First-principles data

Q: What does GGA-PBEsol give for monoclinic ScMnCl5 (C2/c)?
A: The formation energy is -1.65 eV per atom.

Task: estimate the r²SCAN result for Co2PdSiO4 (Fmm2) (-1.5% biaxial strain in the (001) plane).
Answer: longest O bond length in the first coordination shell 1.637 Å and strain component in the direction normal to (001) 2.256 %

Task: estimate the HSE result for HfZr6In (Cmmm) (Cmmm order) (remark: doubtful: it includes the strain energy of another functional's geometry).
Answer: energy per atom referenced to the P4/mmm atomic arrangement 15.65 meV atom⁻¹

Task: estimate the PET-MAD-S 1.6 (machine-learned potential) result for tetragonal Ni6CuAgGa4 (I4/mmm) (+3% biaxial strain in (100), no Poisson relaxation).
Answer: strain-induced change in total energy 21.67 meV atom⁻¹ and mean in-plane stress σ∥ (positive = tensile) 8.851 GPa

Task: estimate the Stillinger-Weber (force field) result for trigonal Zn4STe3 (P3m1).
Answer: elastic modulus C44 24.11 GPa, Poisson's ratio (Hill) 0.329, polycrystalline longitudinal sound velocity 4.590 km/s, transverse wave speed cT in a polycrystalline solid 2.318 km/s and Debye temperature from elastic constants 260.7 K

Q: What does HSE give for Fe6GaCd (P4/mmm) (on the lattice of Fe6GaIn) (remark: doubtful: it relaxed to a cell whose proportions differ from the given one's by over 8%)?
A: The computed Eg is 0.00 eV.

Q: What does evGW0@r²SCAN give for BaAg2GeSSe3 (P1)?
A: The computed Eg is 1.37 eV.

Task: estimate the GGA-PBEsol result for In2Ga2NAs3 (P3m1).
Answer: formation energy 0.04 eV per atom

Q: What does r²SCAN+D3(BJ) give for rhombohedral Sb3AsTe3 (R-3m)?
A: The lattice constant a is 4.209 Å, the lattice parameter c is 83.19 Å, the crystal density is 6.424 g/cm^3 and the average nearest-neighbor distance is 2.947 Å.

Task: estimate the AM05 result for monoclinic Tl3CdBi (P21/m) (remark: doubtful).
Answer: density of states N(E) averaged over approximately EF ± 0.2 eV 0.379 states/eV per atom

Task: estimate the r²SCAN+rVV10 result for trigonal NbSnPtS6 (P3m1) (+2.25% shear deformation between [1-100] and [11-20]).
Answer: average nearest-neighbor distance 2.468 Å, minimum first-shell distance around Sn 2.525 Å and longest Sn bond length in the first coordination shell 2.551 Å

Q: What does MACE-MPA-0 (machine-learned potential) give for Ti2MnFePt2Al2 (P-4m2)?
A: The incompressibility is 168 GPa.

Experimentally, unstrained GeAsSe (Pnna) has a volume of 24.94 Å³/atom (diffraction).
Task: estimate the PET-MAD-S 1.6+D3(BJ) (machine-learned potential) result for orthorhombic GeAsSe (Pnna) (+1.5% [100] uniaxial strain).
Answer: atomic volume 25.8 Å³/atom

Task: estimate the GGA-PBEsol result for orthorhombic Mn2FeCo (Amm2).
Answer: density of states N(E) averaged over approximately EF ± 0.2 eV 1.303 states/eV per atom

Q: What does r²SCAN give for InZr4TiN4 (Cm)?
A: The crystal density is 6.799 g/cm^3, the average nearest-neighbor distance is 2.205 Å, the lattice constant a is 13.64 Å, the lattice parameter b is 3.259 Å, the lattice parameter c is 6.614 Å and the interaxial angle β in the conventional cell is 104.1 °.

Task: estimate the EAM (force field) result for tetragonal Ti5Pt4Au (P4/mmm).
Answer: atomic volume 16.5 Å³/atom

Measurements on unstrained BN (cubic, F-43m) find a refractive index of 2.12. Measurements on unstrained BN (hBN, P63/mmc) find an exciton binding energy of 149 meV, or 0.149 eV (single crystal, optical absorption and cathodoluminescence).
Q: What does HSE06+BSE give for hexagonal boron nitride (P-6m2) (+1% [1-100] uniaxial strain)?
A: The Eb (lowest direct exciton) is 0.652 eV, the EX (lowest bright state) is 5.088 eV and the 589 nm refractive index with excitonic contributions included is 2.188.

Task: estimate the HSE result for orthorhombic Hf3InP (Cmcm) ([010] axis strained by +2.4%, remaining dimensions unchanged).
Answer: density of states N(E) averaged over approximately EF ± 0.2 eV 0.530 states/eV per atom

Task: estimate the GGA-PBEsol result for hexagonal TiNi7 (P-6m2).
Answer: atomic volume 10.8 Å³/atom

Q: What does GGA-PBEsol give for PdPtGe (P63mc) (+2.4% biaxial strain in the (0001) plane)?
A: The density of states N(E) averaged over approximately EF ± 0.2 eV is 0.398 states/eV per atom, the strain-induced change in total energy is 10.61 meV atom⁻¹ and the mean in-plane stress σ∥ (positive = tensile) is 4.299 GPa.

Q: What does r²SCAN give for hexagonal CrSn2 (P6222) (+0.75% (0001) biaxial strain)?
A: The magnetic moment per atom is 1.30 μ_B/atom.

Task: estimate the vdW-DF-cx result for monoclinic LiCu7O4 (C2/m).
Answer: hole eff. mass (directional harmonic avg.) 0.470 m_e

Task: estimate the GGA-PBEsol result for rhombohedral LuInO3 (R3c).
Answer: effective mass of electrons 0.31 m_e

Task: estimate the HISS result for tetragonal Ti4CoCu8Al3 (P4/mmm) (+1.6% biaxial strain in (001), no Poisson relaxation) (remark: doubtful: the cells may be in different spin or electronic states, so their differences needn't come from the stated change).
Answer: magnetic moment per atom 0.43 μ_B/atom